Computed values

formula & symmetry & lab value & functional & result \\
\hline
Au$_3$Pt$_9$Zr$_9$Y$_3$Sb$_{16}$ & No. 1 & - & r2SCAN & shear elastic modulus 49 GPa; modulus of elasticity in tension 130 GPa \\
Re$_2$WTi(211) surface & No. 225 & - & r2SCAN & surface formation energy 3.69 J m⁻² \\
SbSe & No. 64 & - & r2SCAN+rVV10 & volume 27.8 Å3/atom \\
Zr$_3$Y$_2$Li$_4$N$_7$ & No. 164 & - & r2SCAN & ΔE$_f$ -1.55 eV/atom \\
BiIn$_4$Cd$_2$ & No. 2 & - & r2SCAN & magnetization M 0.00 Bohr magnetons per atom \\
Sn$_6$TiO$_8$(100) surface & No. 14 & - & r2SCAN & surface formation energy 0.06 J m⁻² \\
Mg$_{11}$Ba$_6$F$_{34}$ & No. 2 & volume 13.25 Å³/atom (diffraction) & r2SCAN & volume 13.2 Å3/atom \\
AlCdLi$_2$(100) surface & No. 216 & - & r2SCAN & surface formation energy 0.99 J m⁻² \\